Computed values

According to r2SCANh, ordered Mg0.125Zn0.875Se (F-43m) has a theoretical band-gap energy (incl. SOC) of 2.43 eV, a theoretical density of 4.99 g/cm^3 and a signed distance to the hull of all other phases (positive above) of 9 meV per atom. At the r2SCAN+U level, Cs2NiGaO4 (I-4) shows a largest local moment of 1.94 μ_B, a magnetic polarization J of 0.00 T and an energy change from FM to the most stable non-FM ordering of -6 meV per magnetic atom. According to DFT (PBEsol), the B2 rhodium aluminide(221) surface (Pm-3m) has an electron work function of 4.68 eV. According to HSE06 hybrid DFT, SrCu2S2 (P-3m1) has a magnetic moment of 0.00 Bohr magnetons per atom. According to HSE06 hybrid DFT, silver bismuth selenide (Fd-3m) has a theoretical E_g of 1.04 eV. When AgBiSe2 (P-3m1) is measured, the band gap is 0.6 eV (at an unstated temperature). According to optB86b-vdW, KSi2 (P-3m1) has a magnetic moment of 0.00 Bohr magnetons per atom. According to r2SCAN+rVV10, LiPbAt3 (P3m1) has a theoretical density of 6.80 g/cm^3 and a signed distance to the hull of all other phases (positive above) of 39 meV per atom. According to r2SCAN+rVV10, BiInO2 (R-3m) has a formation energy from the elements of -1.41 eV per atom. According to DFT (PBEsol), TaReNiB2 (Imm2) has a theoretical density of 14.45 g/cm^3, a signed distance to the hull of all other phases (positive above) of -40 meV per atom and a density of states at the Fermi level of 0.24 per eV per atom. According to r2SCAN meta-GGA, the X2 phase yttrium orthosilicate(20-1) surface has an IP of 6.56 eV. At the r2SCAN+rVV10 level, nitrogen trifluoride (P-1) shows a formation energy from the elements of -0.57 eV per atom. According to r2SCAN, without spin-orbit coupling, over all directions, LiNb3O8 (P21/c) has a conduction-band effective mass of 4.48 m0.